Simulation summary

NpNa$_{2}$Br$_{6}$ (space group P4$_{2}$/mnm); DFT-HSE06; theoretical E$_{gap}$ 2.77 eV
YEr$_{2}$Li$_{3}$Se$_{6}$ (space group C2/m); DFT-HSE06 (remark: 4f levels left out); theoretical E$_{gap}$ 2.42 eV
AsPSe$_{4}$ (space group C2/c); DFT-HSE06; theoretical E$_{gap}$ 1.45 eV
Np$_{3}$ZnTl$_{2}$O$_{12}$ (space group P$\bar{1}$); r²SCAN+U; theoretical E$_{gap}$ 1.39 eV
ScYH$_{2}$Cl$_{4}$ (space group P$\bar{6}$m2); DFT-HSE06; theoretical E$_{gap}$ 4.23 eV
CsRbSnTeS2 (space group C2/m); DFT-HSE06; theoretical E$_{gap}$ 2.55 eV
Li3Tl2RhO6 (space group C2/m); DFT-HSE06; theoretical E$_{gap}$ 1.73 eV
PaSi$_{2}$ (space group P6/mmm); DFT-r2SCAN; theoretical E$_{gap}$ 0.00 eV
Rb2PuBr6 (space group Fm-3m); DFT-HSE06; theoretical E$_{gap}$ 2.32 eV
tetragonal tungsten bronze Nb$_{5}$YK$_{2}$O$_{15}$; DFT-HSE06; theoretical E$_{gap}$ 3.30 eV
K3B3O4(OH)4·2H2O (space group Cmc21); DFT-HSE06; theoretical E$_{gap}$ 6.52 eV
C$_{10}$H$_{4}$Cl$_{6}$N$_{2}$ (space group C2/c); DFT-HSE06; theoretical E$_{gap}$ 4.09 eV
AuCo$_{4}$Sc (space group F$\bar{4}$3m); DFT-HSE06; theoretical E$_{gap}$ 0.00 eV
BiSn$_{2}$Rb$_{2}$Sb (space group P3m1); DFT-HSE06; theoretical E$_{gap}$ 0.35 eV
ScCuEuS$_{3}$ (space group Cmcm); DFT-r2SCAN; theoretical E$_{gap}$ 0.14 eV; vs measured: band gap = 1.63 eV (powder, diffuse reflectance)
C$_{7}$H$_{13}$IO$_{5}$ (space group C2); DFT-HSE06; theoretical E$_{gap}$ 4.90 eV
Nb$_{2}$Cu$_{3}$K$_{3}$S$_{8}$ (space group C2/c); DFT-HSE06; theoretical E$_{gap}$ 2.86 eV
SrCaRhP (space group Amm2); DFT-HSE06; theoretical E$_{gap}$ 0.00 eV
Ba$_{3}$Be$_{2}$B$_{5}$O$_{13}$H (space group Cm); DFT-HSE06; theoretical E$_{gap}$ 5.19 eV
VLa$_{2}$N$_{3}$ (space group C2/c); DFT-HSE06; theoretical E$_{gap}$ 0.00 eV
Mo$_{4}$NbHf (space group Cmmm); DFT-r2SCAN; theoretical E$_{gap}$ 0.00 eV
SnPb$_{2}$CaSe$_{4}$ (space group P2/m); DFT-HSE06; theoretical E$_{gap}$ 0.42 eV
ordered RbYTe$_{1.5}$S$_{0.5}$ (space group P3m1); DFT-HSE06; theoretical E$_{gap}$ 1.83 eV
C$_{10}$H$_{26}$Cl$_{2}$MgN$_{6}$O$_{8}$ (space group P$\bar{1}$); r²SCAN+rVV10; theoretical E$_{gap}$ 3.65 eV